α-BeH2 (Ibam), on the r2SCAN structure / RPA (remark: Reuss's bound; only a stand-in for this quantity) / bulk modulus B_0: 27 GPa
GdAg2 (I4/mmm) / optB88-vdW / spin magnetic moment of Gd: 6.97 Bohr magnetons
Fe2As (P4/nmm) / RPBE / average volume per atom: 13.8 Å³/atom; vs experimental value: volume 13.10 Å³/atom (diffraction)
B2 HfRu (Pm-3m) / rVV10 / total magnetic moment per atom: 0.00 μB/atom
BN (F-43m) / DFT-r2SCAN / isotropic modulus of rigidity: 403 GPa / isotropic modulus of elasticity E: 901 GPa / isotropic Poisson's ratio: 0.117 / elastic stiffness constant C11: 824 GPa / elastic stiffness constant C12: 176 GPa / elastic stiffness constant C13: 176 GPa; vs experimental value: shear modulus 405 GPa (cubic, polycrystal, 298 K), Young's modulus 900 GPa (cubic, polycrystal, 298 K, binderless sintered, grain size 2-12 um), Poisson's ratio 0.15 (cubic), C11 820 GPa (cubic (c-BN)), C12 190 GPa (cubic, 298 K)
half-Heusler PtYSb / RPBE / lattice parameter along the a axis: 6.669 Å; vs experimental value: a = 6.516 Å (diffraction)
C14 Mn2Ti / DFT-PBEsol / spin magnetic moment of Ti: 0.00 Bohr magnetons / spin magnetic moment of Mn: 0.00 Bohr magnetons
PtS (P42/mmc, no. 131) / optB86b-vdW / lattice parameter along the a axis: 3.495 Å / length of lattice vector c: 6.137 Å; vs experimental value: a = 3.47, c = 6.1 Å (cooperite)
GaTb4SbS9 (Aea2, no. 41), at the r2SCAN geometry / r2SCANh (remark: 4f levels left out) / theoretical energy gap: 3.17 eV; vs experimental value: band gap 2.44 eV (orthorhombic)
CdCs2Ge3Se8 (P212121, no. 19) / r2SCANh / formation energy: -0.78 eV atom⁻¹
AlB2-type CrB2 / vdW-DF3-opt2 / average volume per atom: 7.6 Å³/atom; vs experimental value: volume 7.82 Å³/atom (diffraction)
Na2In2GeS6 (Cc), on the r2SCAN+rVV10 structure / G0W0@HSE06 / theoretical E_g (direct): 4.22 eV; vs experimental value: band gap 3.17 eV (powder, 298 K, UV-vis diffuse reflectance)